hexagonal La2O2S (-0.75% biaxial strain in the (0001) plane) was studied in MACE-MPA-0 (machine-learned potential), where its strain energy equals 1.120 meV per atom and its ⟨σ_∥⟩ (tension positive) equals -1.234 GPa.
ordered Ga0.5Al0.5Sb0.75P0.25 in No. 156 (-3% biaxial strain in the (0001) plane) was studied in DFT-PBEsol (remark: doubtful: the gap is so narrow that the bands may be crossed or inverted), where its computed energy band gap equals 0.1 eV.
Within DFT-r2SCAN, HgZn5Se6 in Pm is found to have a m_e* of 0.10 m0.
Pb2Cd2SnTe5 in No. 160 was studied in WC (remark: doubtful: it includes the strain energy of another functional's geometry), where its ΔH_f equals -0.3 eV/atom.
Within PET-OMAD-S (machine-learned potential), PtCuAl3 in No. 156 (+1% biaxial strain in the (0001) plane) is found to have a volume of 16 Å³/atom.
Within DFT-PBE, Na3CuI4 in No. 166 is found to have a ΔH_f of -1.0 eV/atom.
Within SevenNet-l3i5 (machine-learned potential), Ti3Ni3Ga2B in No. 38 (remark: doubtful: it relaxed to a cell whose proportions differ from the given one's by over 8%) is found to have a bulk modulus K of 146 GPa.
Within DFT-r2SCAN, ordered Hf0.375Ti0.625N in No. 99 (remark: doubtful: it includes the strain energy of another functional's geometry) is found to have an energy relative to the Pmmm ordering of -3.979 meV per atom.
ordered K0.5Li0.5TaO3 in No. 155 was studied in SevenNet-l3i5 (machine-learned potential), where its wavenumber of the lowest-lying optical phonon at the Brillouin zone centre (negative if imaginary) equals -152.2 cm-1.
TaGe in No. 216 was studied in DFT-PBEsol (remark: without LO-TO splitting), where its ω_max(Γ) equals 243 cm-1.
FeAu2Ni in P4/mmm was studied in DFT-PBE (remark: not the ground state), where its ΔH_f equals 0.1 eV/atom.
BiNbO4 in No. 119 (at 15 GPa) was studied in DFT-PBE, where its relative volume change equals -8.444 %.
Within DFT (LDA), Cd5HgTe6 in No. 164 (remark: doubtful) is found to have a near-Fermi-level density of states (DOS, window half-width ≈ 0.4 eV) of 0.371 states/eV per atom.
Fe2CoNiB2 in Fmm2 (+2.25% biaxial strain in the (001) plane, other dimensions held) was studied in DFT (LDA), where its electron spin polarization in an energy window around E_F equals -34.32 %, its largest on-site spin moment equals 1.588 μB and its ⟨σ_∥⟩ (tension positive) equals 12.03 GPa.
Within PBE+D3, InSe in No. 194 (started as wurtzite) is found to have a volume of 31 Å³/atom.
Within GLLB-SC, a sheet of PbSnI6 (+1.2% biaxial strain in its plane) is found to have a m_e* of 1.54 m0.
Within PW91, rutile CrO2 in P42/mnm (remark: doubtful: it includes the strain energy of another functional's geometry) is found to have a ΔH_f of -2.0 eV/atom. Experimentally, it has a formation enthalpy of -598 kJ/mol, or -2.07 eV/atom (298 K).
Within PET-OMat-S (machine-learned potential), FePtPdNi in R3m is found to have an elastic constant C44 of 59.24 GPa, a Poisson's ratio ν_H in the Hill approximation of 0.331, a polycrystalline longitudinal sound velocity of 4.684 km s⁻¹, a S-wave velocity of the polycrystalline material of 2.352 km s⁻¹ and a Debye temperature derived from elastic moduli of 328.7 K.
SbAsV2O8 in No. 1 was studied in DFT-PBEsol, where its ΔH_f equals -1.9 eV/atom.
Sr3CoIrO6 in No. 167 (+3% biaxial strain in the (0001) plane) was studied in DFT-PBEsol, where its volume equals 14 Å³/atom.
Ti5MoN6 in No. 12 was studied in WC, where its near-Fermi-level density of states (DOS, window half-width ≈ 0.4 eV) equals 0.447 states/eV per atom.
Within DFT (LDA), KHF2 in I4/mcm (+2.4% biaxial strain in the (110) plane) (remark: without LO-TO splitting) is found to have an ω_max(Γ) of 1757 cm-1. When unstrained KHF2 (I4/mcm) is measured, the highest zone-centre phonon is 1450 cm⁻¹ (infrared absorption between 90 and 293 K).
Within GW (G0W0 from PBE), ordered AlP0.5As0.5 in No. 160 (+1.5% uniaxial strain along [0001]) is found to have a computed energy band gap of 2.0 eV.
Within optB88-vdW, Sn2Cd2SSe3 in Pm (at 2 GPa) is found to have a near-Fermi-level density of states (DOS, window half-width ≈ 0.2 eV) of 0.083 states/eV per atom.
Within PET-OMAD-S (machine-learned potential), SnHgZnTe3 in No. 156 is found to have a ΔH_f of -0.1 eV/atom.
Within DFT-PBE, rutile HfO2 in P42/mnm is found to have a Hill shear modulus of 100.9 GPa, a VRH Young's modulus of 260.4 GPa, an elastic constant C11 of 260.9 GPa, an elastic constant C13 of 139.8 GPa and an elastic constant C33 of 450.0 GPa. Experimentally, HfO2 (P21/c) has a shear modulus of 109.2 GPa (powder, sonic resonance at room temperature) and a Young's modulus of 283.6 GPa (powder, sonic resonance at room temperature).
Within HSE06@PBE, a sheet of ordered ZrPCl0.5Br0.5 is found to have a computed E_g^dir of 1.411 eV.
Within DFT-PBE, TiGe in No. 216 (remark: doubtful: the cell is unstable against strain in DFT) is found to have an elastic constant C11 of 64.30 GPa and an elastic constant C44 of -6.02 GPa.
tetragonal Sr3Ru2O7 was studied in DFT-PBE, where its near-Fermi-level density of states (DOS, window half-width ≈ 0.4 eV) equals 0.388 states/eV per atom, its electron spin polarization in an energy window around E_F equals -28.69 % and its largest on-site spin moment equals 1.072 μB.
Within DFT-PBEsol, InAu2Sb3 in P3m1 (at 1.5 GPa) is found to have a near-Fermi-level density of states (DOS, window half-width ≈ 0.2 eV) of 0.498 states/eV per atom.
Mn3NiN in No. 221 (-0.75% uniaxial strain along [001]) was studied in DFT-PBE, where its net magnetic moment μ equals 1.5 μB per atom.
Within revPBE+D3(BJ), SnZnO2 in No. 99 (remark: doubtful) is found to have an orientationally averaged effective hole mass (harmonic average) of 1.140 m0.